First-principles data

* Co₂Ge₃O₈ (space group Pmn2₁), (010) facet: DFT (r2SCAN) valence band maximum below the vacuum level 6.0 eV
* lanthanum copper oxytelluride (LaCuOTe) (space group P4/nmm): DD-RSH-CAM with spin-orbit coupling calculated band-gap energy 2.4 eV [experimental value: band gap 2.3 eV (ZrCuSiAs type)]
* Ir₃Si (space group I4/mcm): DFT (PBEsol) magnetization M 0.0 μB per atom
* 4H-zinc(II) sulfide: r2SCAN+rVV10 shear modulus G 35 GPa, elastic modulus (E) 92 GPa [experimental value: ZnS (cubic, F-43m): shear modulus 33 GPa (293 K, polycrystal average from single-crystal data); ZnS (phase not stated): Young's modulus 74.5 GPa]
* KCuMnSe₃ (space group P2₁/m), (011) facet: DFT (r2SCAN) surface energy per unit area 0.3 J/m^2
* ordered Hf₀.₇₅Zr₀.₂₅O₂ (space group P2): DFT (r2SCAN) E_form -3.8 eV per atom
* murdochite-type Ni₆MnO₈: Boltzmann equation in the hybrid HSE06 (remark: without scattering by spins) max-to-min anisotropy ratio of the phonon thermal conductivity at 300 K from HSE06 BTE calculations 1.00, phonon thermal conductivity κph in the direction where it is lowest, from the Boltzmann equation with HSE06 at 300 K 14.75 W/(m·K), directionally averaged HSE06 κL at 300 K 14.75 W/(m·K)
* Cd(NH₂)I (space group Pnma): the Bethe-Salpeter equation for an X-ray absorption spectrum (on r2SCAN's bands) BSE-calculated cross-section σ at the first peak of the nitrogen K-edge NEXAFS spectrum 2.74 Mb
* lithium cadmium borate (LiCdBO₃) (space group P1̄): r2SCANh mean atomic volume 11 Å3/atom [experimental value: volume 10.99 Å³/atom (diffraction)]
* TaNi4Al3 (space group R-3m): r2SCAN, from the Fermi surface mean free-carrier plasma frequency ωpl 3.60 eV
* ordered Mg₀.₂Zn₀.₈O (space group P3m1): hybrid DFT (HSE06) E_form -1.8 eV per atom
* SrMnO3 (space group Pm-3m): r2SCAN+U phonon mean free path at 50% cumulative lattice thermal conductivity at 300 K (BTE, r2SCAN+U) 4.2 nm, Γ_4ph/Γ_total of heat-carrying phonons at 300 K (r2SCAN+U, BTE) 13.3 %
* RbCuHfSe₃ (space group Cmcm), temperature: 300: DFT (r2SCAN) r2SCAN Boltzmann-transport lattice thermal conductivity κl along the best-conducting direction at 300 K 2.30 W/(m·K), direction-averaged phonon thermal conductivity of the isotopically pure crystal at 300 K from the Boltzmann transport equation with r2SCAN 1.58 W/(m·K), 4ph scattering rate Γ_4ph normalised by the total rate for heat-carrying modes at 300 K (BTE with r2SCAN force constants) 16.5 %, phonon mean free path at 50% cumulative lattice thermal conductivity at 300 K (BTE, r2SCAN) 11.9 nm, κL along a at 300 K (BTE, r2SCAN) 2.30 W/(m·K), b-axis lattice thermal conductivity at 300 K from the Boltzmann transport equation with r2SCAN 0.52 W/(m·K)
* TbSnTe (space group P4/nmm): DFT (r2SCAN) mean atomic volume 28 Å3/atom
* beta-zinc molybdate: r2SCAN+U Γ_4ph/Γ_total of heat-carrying phonons at 300 K (r2SCAN+U, BTE) 10.8 %
* Y₃Te₂Se₂ (space group C2/m): DFT (r2SCAN) mean atomic volume 30 Å3/atom
* CuAu-I ordered In₀.₅Ga₀.₅As (space group P4̄m2), temperature: 300, mass of: In, mass: 69.7: Boltzmann equation in r2SCAN, with In's mass set to 69.7 share of κ_lat due to interband phonon tunnelling at 300 K (r2SCAN, Boltzmann equation, mass substitution on one element) 0.23 %, four-phonon scattering fraction for heat-carrying modes at 300 K from the Boltzmann transport equation with r2SCAN and an altered atomic mass for one element 12.0 %, phonon mean free path at 50% cumulative lattice thermal conductivity at 300 K (BTE, r2SCAN, one element's mass changed) 197.3 nm, κph,a (300 K, r2SCAN BTE, modified mass for one atomic species) 27.24 W/(m·K), r2SCAN lattice thermal conductivity κ_lat in the b direction at 300 K from the Boltzmann transport equation with one element's mass altered 27.24 W/(m·K), c-axis lattice thermal conductivity at 300 K from the Boltzmann transport equation in r2SCAN with the atomic mass of one element altered 24.58 W/(m·K)
* Zr2CN (space group R-3m): optB86b-vdW calculated density 6.94 g/cm^3, energy relative to competing phases 8 meV/atom, DOS at EF 0.26 per eV per atom
* ordered Mg₀.₆Hg₀.₄Se (space group C2): DFT (r2SCAN) shear modulus G 16 GPa, elastic modulus (E) 43 GPa
* ordered AgGaTe₁.₅Se₀.₅ (space group C2): r2SCAN+rVV10 magnetization M 0.0 μB per atom
* ErCrTeO₆ (space group P3̄1c): r2SCAN+U shear modulus G 86 GPa, elastic modulus (E) 220 GPa
* Mg4ZnSe5 (space group Cmc21), temperature: 300: DFT (r2SCAN) r2SCAN Boltzmann-transport lattice thermal conductivity κl along the best-conducting direction at 300 K 13.99 W/(m·K), direction-averaged phonon thermal conductivity of the isotopically pure crystal at 300 K from the Boltzmann transport equation with r2SCAN 12.71 W/(m·K), proportion of the scattering of heat-conducting phonons due to four-phonon processes at 300 K with the r²SCAN meta-GGA 14.3 %, phonon mean free path at 50% cumulative lattice thermal conductivity at 300 K (BTE, r2SCAN) 123.5 nm, κL along a at 300 K (BTE, r2SCAN) 10.34 W/(m·K), b-axis lattice thermal conductivity at 300 K from the Boltzmann transport equation with r2SCAN 11.85 W/(m·K)
* praseodymium orthovanadate (PrVO₄) (space group I4₁/amd): DFT (r2SCAN) mean linear thermal expansion coefficient at 300 K within the full quasi-harmonic approximation (r2SCAN) 3.4 ×10⁻⁶ K⁻¹, absolute ratio of negative- to positive-Grüneisen mode contributions to thermal expansion at 300 K, calculated with r²SCAN 29 %
* Rh₃Zn₄ (space group I4/mmm): DFT (r2SCAN) mean atomic volume 13 Å3/atom